Simulation summary

According to GGA-PBE, orthorhombic Cd3Se2S (Imm2, orthorhombic) has a heat of formation of -0.6 eV atom⁻¹.
At the PET-OMat-S (machine-learned potential) level, a hexagonal TaNbN2(11-20) slab (P-6m2, hexagonal) (7.4 Å film) shows a surface formation energy of 2.7 J/m².
At the GGA-PBE level, monoclinic GaAl5SbAs5 (Pm, monoclinic) (remark: doubtful: it includes the strain energy of another functional's geometry) shows a heat of formation of -0.4 eV atom⁻¹.
According to GGA-PBEsol, the neutral point defect Zr(Ti) (site 1 of 2) in monoclinic HfZrTi2O8 (Pm, monoclinic) (24-atom cell, from the pure elements) has a formation energy E_f of -0.8 eV.
According to GGA-PBEsol, a slab model of the (010) surface of TiRuO4 (about 13 Å thick ({110} on the underlying tetragonal axes), with Se for the outermost O) has a workfunction of 5.0 eV.
At the r2SCAN+SOC level, the neutral point defect W(Tl) in cubic Tl2WCl6 (Fm-3m, cubic) (36-atom cell) shows an electronic DOS in a window of about ±0.4 eV centered on the Fermi energy of 0.687 states/eV per atom.
According to GGA-PBE, ScNbO4 (I41/a) has a heat of formation of -3.0 eV atom⁻¹.
According to GGA-PBE, cubic ruthenium diselenide (Pa-3, cubic) has a volume of 18 A^3/atom. When RuSe2 (Pa-3) is measured, the volume is 17.41 Å³/atom (diffraction).
At the PBE+D3(BJ) level, the point defect Sb(Se) in a sheet of Al2SeS (1 in 9) (remark: doubtful) shows a workfunction of 5.3 eV.
According to GGA-PBEsol, the point defect Ge(Bi) in hexagonal Cu2GaBi (P-6m2, hexagonal) (1 in 8) (remark: doubtful) has an electronic DOS in a window of about ±0.4 eV centered on the Fermi energy of 0.296 states/eV per atom.
At the GGA-PBEsol level, orthorhombic Rb2Al2As2O7 (Imm2, orthorhombic) shows a heat of formation of -2.2 eV atom⁻¹.
At the GGA-PBE level, a cubic beryllium telluride(1 1 0) slab (F-43m, cubic) (13.9 Å film) shows a CBM depth below vacuum of 3.7 eV.
At the GGA-PBEsol level, orthorhombic Ga2AlSb3 (Imm2, orthorhombic) shows a heat of formation of -0.1 eV atom⁻¹.
At the r2SCAN+D3(BJ) level, rhombohedral InSbSeTe2 (R3m, rhombohedral) (remark: doubtful: the gap is so narrow that the bands may be inverted) shows a me* of 0.17 mₑ.
According to GGA-PBE, the (010) surface of ScTiN2 (Pmmn) (4.4 Å film) has an electronic DOS in a window of about ±0.2 eV centered on the Fermi energy of 0.449 states/eV per atom.
At the GGA-PBE level, an orthorhombic MnFe2(0 0 1) slab (Fmmm, orthorhombic) (6.0 Å film) shows an electronic DOS in a window of about ±0.2 eV centered on the Fermi energy of 1.373 states/eV per atom, a spin polarisation of the electronic states near the Fermi level of 10.21 % and a maximum local spin moment of 2.250 μ_B.